Simulation summary

At the PBE level, RbO4Cl (F-43m, cubic) (remark: doubtful) shows a direction-averaged hole mass m_h (harmonic mean) of 3.404 m_0. According to optB86b-vdW, Ni (Fm-3m, cubic) has an elastic stiffness c12 of 171.7 GPa, an elastic stiffness c44 of 134.6 GPa, a maximum local spin moment of 0.614 Bohr magnetons, a Poisson's ratio from the Hill-averaged bulk and shear moduli of 0.301, a longitudinal wave velocity of the polycrystalline aggregate of 6.094 km/s and a polycrystalline transverse sound velocity of 3.253 km/s. Experimentally, it has a C12 of 151 GPa, a C44 of 122 GPa (single crystal, 298 K, zero magnetic field), an ordered moment of 0.62 μB (for Ni, neutron scattering), a Poisson's ratio of 0.31 (fcc, 298 K), a longitudinal speed of sound of 5850 m/s, or 5.85 km/s and a transverse speed of sound of 3078 m/s, or 3.078 km/s (polycrystal, hard). At the PET-MAD-S 1.6 (machine-learned potential) level, WMoO6 (P4/mmm) shows a G_Hill of 114.7 GPa, a modulus of elasticity (Hill average) of 292.0 GPa, an elastic stiffness c11 of 363.1 GPa, an elastic stiffness c12 of 236.9 GPa, an elastic stiffness c13 of 44.91 GPa and an elastic stiffness c33 of 552.2 GPa. At the PBE level, TiTa4NbC6 (Cm, monoclinic) shows an a-axis lattice constant of 10.45 Å, a length of lattice vector b of 3.151 Å, a cell length c of 8.907 Å, a D_calc of 11.72 g/cc, an average nearest-neighbor distance of 2.207 Å and an angle β between the conventional lattice vectors a and c of 115.2 °.